Simulation summary

## ordered Zn0.5Hg0.5S0.75Se0.25 (No. 25), +0.8% uniaxial strain parallel to [100]
r2SCAN results
calculated band gap: 0.7 eV

## ordered W0.75Mo0.25Ge0.75Si1.25 (No. 99), (001)-plane biaxial strain: +2.4%
PBE results
calculated band gap: 0.0 eV

## rock-salt rubidium hydride (No. 225)
HSE06@PBE results
calculated band gap: 3.8 eV
lab value: optical gap = 4.91 eV (at an unstated temperature, by optical transmission)

## NbMo3S7Se (P3m1), -1% biaxial strain in the (0001) plane
GFN1-xTB (tight binding) results
remark: doubtful: it relaxed to a cell whose proportions differ from the given one's by over 8%
calculated band gap: 0.0 eV

## ordered NaTa0.5Nb0.5O3 (No. 123), (001)-plane biaxial strain: -2%
HSE06@PBE results
calculated band gap: 3.6 eV

## Au4 Cu2 Pd3 Sb3 (No. 156)
vdW-DF results
calculated band gap: 0.0 eV

## O8 Si3 Ti1 (No. 5)
PBE0 results
calculated band gap: 6.9 eV

## Ag2 Au3 (No. 123)
PBE results
calculated band gap: 0.0 eV

## Ga3AlP2As2 (R3m)
TPSS results
calculated band gap: 1.1 eV

## NbP (I41md), -0.75% biaxial strain in the (100) plane
LDA results
calculated band gap: 0.0 eV
lab value: unstrained NbP (I41md): band gap = 0 eV (a metal, no gap)

## A15 Mo3Ga, (001)-plane biaxial strain: +2.25%
PW91 results
calculated band gap: 0.0 eV
lab value: unstrained Mo3Ga (Pm-3n): band gap = 0 eV (a metal, no gap)

## ordered Sr0.5Ca0.5TiO3 (No. 225)
HSE06 results
calculated band gap: 3.4 eV

## BaPbSn2O6 (P4/mmm)
PBEsol results
calculated band gap: 1.0 eV

## Hg2Cd3S2Se3 (R3m)
HSEsol results
calculated band gap: 0.6 eV

## Cu1 Rb1 Se1 (No. 216)
PBE results
calculated band gap: 0.0 eV

## B1 chromium mononitride, at the lattice parameters of VN
r2SCAN results
calculated band gap: 0.0 eV